Calculated properties

[rev-vdW-DF2] MgCu₂O₃ (P4mm, no. 99), at 12 GPa: volume = 9.4 Å³ per atom; vs measured: MgCu2O3 (Pmmn) at ambient pressure: volume 9.94 Å³/atom (diffraction)
[GGA-PBE] ScAu₂FeO₄ (P3̄m1, no. 164) (remark: not the ground state): volume = 13.5 Å³ per atom